## TaSi (Cmmm)
PET-OMat-S (machine-learned potential) results
average volume per atom: 15.9 Å³/atom

## As₆Ga₇P (R3)
GFN1-xTB (tight binding) results
average volume per atom: 23.8 Å³/atom

## alpha-MnTe (P63/mmc)
GGA-PBE results
average volume per atom: 23.5 Å³/atom
experiment: volume 25.25 Å³/atom (diffraction)

## ordered Mg₀.₅Zn₀.₅O (Pmc2₁), uniaxial strain ε = +3% along [100]
HSE results
calculated E_g^dir: 3.793 eV
experiment: Mg0.5Zn0.5O (alloy, P63mc): band gap 4.5 eV (film)

## Al₃C₃Ti (P6₃/mmc), +1% (0001) biaxial strain
GGA-PBE results
relative change in the (0001) interplanar spacing: -0.558 %

## CrPt2CoO4 (C2/m), +0.75% biaxial strain in the (001) plane
GGA-PBEsol results
remark: doubtful
net magnetization: 0.37 Bohr magnetons per atom

## ZnAl (R-3m), +3% biaxial strain in the (0001) plane
GGA-PBE results
relative change in the (0001) interplanar spacing: -2.944 %

## HfSe₂TaTe₂, freestanding sheet
GGA-PBEsol results
remark: doubtful
work function φ: 4.77 eV

## Al₃Ga₃NSb₅ (Pmm2)
DFT-LDA results
average volume per atom: 25.0 Å³/atom

## AlCu₂GaO₄ (Pc)
SevenNet-0 (machine-learned potential) results
remark: without LO-TO splitting
highest phonon wavenumber at q = 0 (without LO–TO splitting): 730 cm⁻¹

## O₄VW (Cmmm)
GGA-PBE results
distance from O to its farthest first-shell neighbor: 2.025 Å

## AgH (P63mc)
vdW-DF results
remark: without LO-TO splitting
highest phonon wavenumber at q = 0 (without LO–TO splitting): 909 cm⁻¹